Computed values

PBEsol+SOC run on Cd3S2Se [P-3m1], +1% biaxial strain in the (10-10) plane finished: N(E_F) = 0.097 states/eV per atom
Stillinger-Weber (force field) run on ordered WS₁.₅Se₀.₅, sheet, ΔL/L_0 = +1% along the in-plane direction orthogonal to a shortest lattice vector, other dimensions clamped finished: strain-induced change in total energy = 1.157 meV per atom, uniaxial stress (tension positive) = 1.261 N/m
MACE-MPA-0 (machine-learned potential) run on orthorhombic Sn₂PbSi₅ [Cmm2] finished: K_0 = 56 GPa
PBE+D3(BJ) run on MnVS4 [P-6m2] finished: N(E) within ~0.2 eV of E_F = 0.647 states/eV per atom, degree of spin polarisation around E_F = 22.62 %, maximum atom-resolved spin moment = 1.126 μ_B
PBE run on tetragonal LiBe₂SiGe [P4/nmm], under biaxial strain of -0.5% in the (001) plane finished: strain perpendicular to the (001) plane = 0.168 %
PBE+D3 run on Al2O3 [R3m] (remark: doubtful: it includes the strain energy of another functional's geometry) finished: relative energy E_rel (reference: Pna21 structure) = 75.52 meV per atom
PBE run on orthorhombic Fe₂Ru₃Ni₃ [Pmmm], +2.4% strain along [010], no Poisson relaxation finished: magnetization M = 0.8 μB/atom
MACE-MPA-0+D3(BJ) (machine-learned potential) run on orthorhombic Pb₃HfTi₂O₉ [Cmmm] finished: mean atomic volume = 13 Å³/atom
GW (G₀W₀@PBE) run on Y2OTe2 [P-6m2], -2% uniaxial strain along [0001] finished: computed min. direct gap = 1.900 eV
SevenNet-0 (machine-learned potential) run on wurtzite CdO finished: mean atomic volume = 17 Å³/atom; vs lab value: CdO (Fm-3m): volume 12.94 Å³/atom (diffraction)
HSE06 run on zinc-blende Si₀.₅Ge₀.₅ finished: computed min. direct gap = 2.655 eV
PBE run on cubic La₂ScGaO₆ [Fm3̄m] (remark: doubtful) finished: hole conductivity effective mass (directional harmonic mean) = 1.054 m0
PBE run on monoclinic FeCo₂Pt [Cm] finished: mean atomic volume = 13 Å³/atom
PBEsol run on monoclinic InTl₂GaSe₄ [P2/m], under biaxial strain of +0.5% in the (001) plane finished: first-shell In bond distance (max.) = 2.764 Å, strain perpendicular to the (001) plane = -0.375 %
PBEsol run on α-Ge₃N₄, under biaxial strain of -2.4% in the (0001) plane (remark: doubtful) finished: hole conductivity effective mass (directional harmonic mean) = 1.492 m0
r²SCAN run on monoclinic HfO2 [P21/c] (remark: doubtful: it includes the strain energy of another functional's geometry) finished: relative energy E_rel (reference: Pca21 structure) = -20.72 meV per atom
PBE+D3(BJ) run on Ti2S3Te [P3m1] finished: E_f = -1.1 eV/atom
PBE run on Ni5Pd3 [I4/mmm], +0.5% biaxial strain in the (001) plane finished: magnetization M = 0.6 μB/atom
PBEsol run on Ti3TaSi4 [Pmmm], -2.4% uniaxial strain along [001] finished: mean atomic volume = 14 Å³/atom
PBE+D3 run on rhombohedral ordered CdS₀.₆Se₀.₄ [R3m], under biaxial strain of -1.5% in the (112̄0) plane finished: electron band mass = 0.10 m0
PBE run on VPtS₂Se₂, sheet, in the unit cell of SnPtS₂Se₂ finished: maximum atom-resolved spin moment = 1.127 μ_B
PBE+D3(BJ) run on hexagonal ordered W₀.₇₅Mo₀.₂₅S₂ [P6̄m2], under biaxial strain of -0.75% in the (0001) plane finished: frequency of the lowest Γ-point optical mode (negative values denote imaginary frequencies) = 20.82 cm⁻¹, ⟨ε_∞⟩ = 11.86
LDA run on GeSb2Se4 [I-4m2] (remark: without LO-TO splitting) finished: ω_max(Γ) = 140 cm⁻¹
PBEsol run on SnGeSi2O8 [Pm], -0.75% biaxial strain in the (001) plane finished: cell parameter a = 4.329 Å, lattice constant b = 2.845 Å, lattice parameter c = 8.963 Å, ρ_calc = 5.648 g/cm3, avg. NN distance r_NN = 1.832 Å, shortest Si–neighbor distance in the first coordination shell = 1.783 Å
PBE run on hexagonal SnSb [P6̄m2] finished: N(E) within ~0.2 eV of E_F = 0.530 states/eV per atom
PBEsol run on tetragonal ThRu₂Si₂ [I4/mmm] finished: N(E) within ~0.2 eV of E_F = 0.494 states/eV per atom, shear modulus (VRH average) = 92.71 GPa, E_VRH = 237.5 GPa, elastic stiffness c11 = 292.7 GPa, elastic stiffness c12 = 161.5 GPa, elastic stiffness c13 = 112.8 GPa
rev-vdW-DF2 run on trigonal W₂Ta₂Se₃Te₅ [P3m1] finished: ρ_calc = 9.125 g/cm3, avg. NN distance r_NN = 2.675 Å, cell parameter a = 3.519 Å, lattice parameter c = 27.23 Å, mean distance d_avg of the 6 nearest atoms from the Ta site = 2.698 Å
PBE run on orthorhombic ordered Sn₀.₄Ge₀.₃Si₀.₃ [Imm2], ε_[001] = +0.75%, uniaxial finished: cell parameter a = 4.232 Å, lattice constant b = 4.261 Å, lattice parameter c = 30.55 Å, ρ_calc = 4.684 g/cm3, avg. NN distance r_NN = 2.569 Å, shortest Si–neighbor distance in the first coordination shell = 2.498 Å
HSE06@PBE run on ZrPCl [P3m1], +1.6% biaxial strain in the (0001) plane, other dimensions held finished: computed min. direct gap = 2.823 eV
PBE run on MoS₂, sheet, -1.6% in-plane uniaxial strain perpendicular to the shortest lattice vector finished: frequency of the lowest Γ-point optical mode (negative values denote imaginary frequencies) = 276.4 cm⁻¹
rev-vdW-DF2 run on orthorhombic Ti₂NbN₃ [Pmmn] finished: computed bandgap = 0.0 eV
r2SCAN+D3(BJ)-ATM run on triclinic Li₂H₆SeSO₁₀ [P1], under biaxial strain of +1.6% in the (010) plane (remark: doubtful: this method may have relaxed the cell to another structure than the given one) finished: mean atomic volume = 10 Å³/atom